First-principles data

Calculations on Ga2Ti6C (space group No. 123) with HSE06 yield an electronic DOS in a window of about ±0.4 eV centered on the Fermi energy of 0.667 states/eV per atom.

With rigid-ion Morse (force field), we obtain for ordered Ba0.5Sr0.25Ca0.25TiO3 (space group No. 107) (remark: doubtful) a compression modulus of 167 GPa.

Calculations on MnLiCs2O4 (space group No. 36) with HSE06 yield a computed largest spacing between adjacent energy levels near the Fermi level of 3.692 eV, a computed HOMO-LUMO gap of 3.692 eV and a largest atomic spin magnetic moment of 1.634 Bohr magnetons.

With r2SCAN0, we obtain for Ca2Ti3O8 (space group C2/m) a computed largest spacing between adjacent energy levels near the Fermi level of 5.582 eV and a computed HOMO-LUMO gap of 5.582 eV.

With HSE06, we obtain for Pd_Cu (site 1 of 2) in kesterite CZGeS (1 in every 8 substituted) a computed HOMO-LUMO gap of 0.000 eV.

Calculations on N_i⁰ in rock-salt scandium(III) nitride (scandium-rich, 32 atoms/cell) with LAK (remark: doubtful: it includes the strain energy of another functional's geometry) yield a formation enthalpy of 8.91 eV.

Calculations on V2Ta2N3 (space group No. 69) with r²SCAN yield an average distance from Ta to its 4 nearest neighbors of 2.111 Å.

Calculations on an AlPd2Ba(100) slab (space group No. 59) (4.3 Å thin film) with MS-PBEl (remark: doubtful: it includes the strain energy of another functional's geometry) yield a γ_surf of 0.87 J/m^2.

With HSE06, we obtain for a Sn2Ga3RhY3(10-10) slab (space group No. 189) (12.4 Å thin film) an electronic DOS in a window of about ±0.2 eV centered on the Fermi energy of 0.336 states/eV per atom.

Calculations on Cu2Pd5Sb (space group No. 139) with HSE06 (remark: doubtful: it includes the strain energy of another functional's geometry) yield a formation enthalpy of -0.41 eV per atom.

With HSE03, we obtain for a (110) slab of Ru3Sc4Si (thickness ≈ 9 Å, indices referred to the ordered cell, Ni substituted for the outermost Ru) a computed energy band gap of 0.00 eV.

With r²SCAN, we obtain for AgYCd2 (space group No. 44) an electronic DOS in a window of about ±0.4 eV centered on the Fermi energy of 0.405 states/eV per atom, a Hill-averaged shear modulus GH of 24.27 GPa, an aggregate Young's modulus Y (VRH) of 65.61 GPa, a Poisson's ratio from the Hill-averaged bulk and shear moduli of 0.352, an isotropic aggregate VP of 3.622 km s⁻¹ and a polycrystalline shear wave velocity of 1.732 km s⁻¹.

With PBEsol+D3(BJ), we obtain for Al_Ga⁰ in AlGaBAs3 (space group No. 44) (54-atom simulation cell, with respect to the elemental phases) (remark: doubtful: it includes the strain energy of another functional's geometry) a formation enthalpy of -0.13 eV.

When GaAgP2Se6 (P-31c) is measured, the volume is 23.44 Å³/atom (diffraction). With rev-vdW-DF2, we obtain for GaAgP2Se6 (space group No. 5) a volume of 23.8 Å3/atom.

With r²SCAN, we obtain for Al4N2PAs (space group No. 8) a cell length a of 6.049 Å, a b-axis lattice constant of 3.482 Å, a lattice parameter c of 11.90 Å, a mass density of 3.249 g/cc, an average nearest-neighbor distance of 2.036 Å and an average distance from As to its 4 nearest neighbors of 2.344 Å.

Calculations on an isolated sheet of ordered MoTeSe0.5S0.5 with HSE06 yield a computed energy band gap of 1.80 eV.

With HSEsol, we obtain for CdI2-type palladium ditelluride an electronic DOS in a window of about ±0.4 eV centered on the Fermi energy of 0.390 states/eV per atom.

Calculations on InAgSbS4 (space group No. 74) with LDA yield an electronic DOS in a window of about ±0.4 eV centered on the Fermi energy of 0.322 states/eV per atom.

With LDA, we obtain for v_Ac⁰ in AcLiSbH (space group No. 156) (32-atom simulation cell, with respect to the elemental phases) (remark: doubtful: it includes the strain energy of another functional's geometry) a formation enthalpy of 6.80 eV.

With rVV10, we obtain for an isolated sheet of InSbS (space group No. 12) (number of layers: 4) an electron affinity (EA) of 4.37 eV.

Calculations on a neutral Rb vacancy (17-fold site) in Rb5Hg19 (space group I4/m) (24-atom cell, Rb-rich) with GGA-PBEsol yield a formation enthalpy of 1.63 eV.

With r²SCAN, we obtain for a (101) slab of RhFeTa4 (thickness ~8 Å, Ru replacing the outermost Fe atoms) a vacuum work function of 4.52 eV.

With r²SCAN, we obtain for AgPt2S3 (space group No. 164) a cell length a of 7.097 Å and a lattice parameter c of 5.153 Å.

With HSE06, we obtain for Pb3Mn3P2TeO14 (space group P321) (remark: not the ground state) a cell length a of 8.574 Å and a lattice parameter c of 5.339 Å.